formula  symmetry  case  theory  remark  result  expt.
HfZrSn2S8  C2/m, #12  -  r2SCAN meta-GGA  -  shortest Zr nearest-neighbour distance 2.568 angstrom; maximum first-shell Zr–neighbour separation r_max 2.620 angstrom  -
MnFeCo3Ni3  P4mm  +1.5% uniaxial strain along [001]  CHGNet 0.3.0 (machine-learned potential)  -  E_strained − E_unstrained 0.402 meV/atom; axial stress under uniaxial loading (tensile positive) 0.800 GPa  -
Pt3Se2Te4  C2/m, #12  C2/m order with 50% unlike pairs  PBE+D3(BJ)  -  theoretical band gap 0.00 eV  -
MgGeO2  P4/nmm, #129  -  rev-vdW-DF2  -  D_calc 3.977 g/cc; mean NN distance 2.004 angstrom; unit-cell parameter a 3.815 angstrom; lattice parameter c 7.397 angstrom; ⟨dNN⟩ (Mg site, 4-fold coordination) 1.959 angstrom  -
cubic BaSnO3  Pm-3m, #221  -  SCAN  -  theoretical minimum direct energy gap 1.981 eV  smallest direct gap 3.1 eV (cubic perovskite, single crystal, optical transmission)
Sn2Ge2SSe3  Pm  -  r²SCAN+rVV10  -  unit-cell parameter a 9.071 angstrom; cell length b 3.916 angstrom; lattice parameter c 11.18 angstrom; D_calc 5.450 g/cc; mean NN distance 2.581 angstrom; conventional unit-cell parameter β 90.04 degrees  -
ordered Sn0.5Ge0.5Se  Pmn21, #31  -2.25% biaxial strain in the (010) plane, other dimensions held  DFT-LDA  -  theoretical band gap 0.00 eV  -
ordered W0.5Mo0.5Si2  C2/m, #12  -4.5% biaxial strain in the (001) plane, other dimensions held  GGA-PBEsol  -  mean NN distance 2.505 angstrom; shortest Mo nearest-neighbour distance 2.509 angstrom; maximum first-shell Mo–neighbour separation r_max 2.552 angstrom  -
D022 Mn3Ga  I4/mmm  +3% uniaxial strain along [100]  PET-OMat-S (machine-learned potential)  -  E_strained − E_unstrained 2.270 meV/atom; axial stress under uniaxial loading (tensile positive) 3.130 GPa  -
ScV2N2Br  P-6m2  +3% uniaxial strain along [1-100]  optB88-vdW  -  atomic volume 13.4 Å³/atom  -
CaFe2PAs  I4mm  -  LAK  -  atomic volume 15.6 Å³/atom  -
Nb4SiCN2  C2/m, #12  +1.5% biaxial strain in the (001) plane  GGA-PBE  -  atomic volume 13.9 Å³/atom  -
SnGe3Te4  Pm  -  DFT-LDA  -  atomic volume 27.3 Å³/atom  -
GaTe  -  isolated sheet  rev-vdW-DF2  -  valence band maximum below the vacuum level 5.38 eV  -
ordered MoS1.5Se0.5  P3m1, #156  -0.5% uniaxial strain along [1-100]  r2SCAN meta-GGA  -  theoretical minimum direct energy gap 1.455 eV  -
ordered WS1.25Se0.75  Cm, #8  Cm order with 45% unlike pairs  HSE06@PBE  -  theoretical minimum direct energy gap 1.576 eV  -
Ba2CaWO6  I4/m, #87  -  HSE06 hybrid DFT  -  theoretical band gap 4.26 eV  band gap 3.6 eV (powder, diffuse reflectance)
hexagonal diamond Si  -  +1% uniaxial strain along [1-100], other dimensions held  PET-OMat-S (machine-learned potential)  -  lowest zone-center optical phonon frequency (negative if imaginary) 119.2 cm-1  -
ZrSi2O6  C222, #21  +2% uniaxial strain along [100]  PET-OMAD-S (machine-learned potential)  -  E_strained − E_unstrained 1.662 meV/atom; axial stress under uniaxial loading (tensile positive) 1.542 GPa  -
RuB2-type OsB2  -  at 4 GPa  r2SCAN meta-GGA  -  atomic volume 9.1 Å³/atom  OsB2 (Pmmn) at ambient pressure: volume 9.18 Å³/atom (diffraction)
In2GaAlSb4  Pmm2  +1% uniaxial strain along [010]  DFT-LDA  -  maximum first-shell Sb–neighbour separation r_max 2.785 angstrom; mean transverse strain ε_trans -0.278 %  -
ordered In0.5Ga0.5N  P3m1, #156  -  DFT-LDA  doubtful: the gap is so narrow that the bands may be crossed or inverted  theoretical band gap 0.07 eV  In0.5Ga0.5N (alloy, wurtzite, P63mc): band gap 1.75 eV (film, 295 K, optical absorption)
CaS3  Pmm2  at 2 GPa  GGA-PBEsol  -  average band velocity magnitude at EF 13.56 10⁵ m/s  -
ordered Mo0.5W0.5Te2  C2/m, #12  -1.5% uniaxial strain along [010]  PBE0  -  theoretical band gap 1.80 eV  -
ScIn3C3  P63/mmc, #194  -  PET-OMat-S (machine-learned potential)  without LO-TO splitting  maximum zone-center phonon frequency (no LO-TO splitting) 597 cm-1  -
InScNP  P3m1, #156  +1.5% biaxial strain in the (0001) plane  GGA-PBE  without LO-TO splitting  maximum zone-center phonon frequency (no LO-TO splitting) 459 cm-1  -
GaP  -  -1% biaxial strain in the (001) plane  PBEsol+D3(BJ)  -  lowest zone-center optical phonon frequency (negative if imaginary) 380.5 cm-1  -
MoSe2  -  isolated sheet, +2.4% uniaxial strain in its plane, at right angles to a shortest lattice vector  GGA-PBE  -  valence band maximum below the vacuum level 5.36 eV  -
SnGeSeS3  P1, #1  -  GGA-PBEsol  -  effective mass of electrons 0.29 mₑ  -
HfSnS2Se2  P3m1, #156  -1% biaxial strain in the (0001) plane  optB88-vdW  -  E_strained − E_unstrained 2.201 meV/atom; mean in-plane normal stress in the tension-positive convention -1.419 GPa  -
WTaAg2  Imm2  at 6 GPa  r2SCAN meta-GGA  -  density of states within about 0.2 eV of the Fermi energy 0.902 states/eV per atom; average band velocity magnitude at EF 2.867 10⁵ m/s  -
HfPdS4  P2/m, #10  -  rVV10  -  Hill shear modulus 21.40 GPa; E_Hill 54.67 GPa; Poisson's ratio νH in the Hill approximation 0.277  -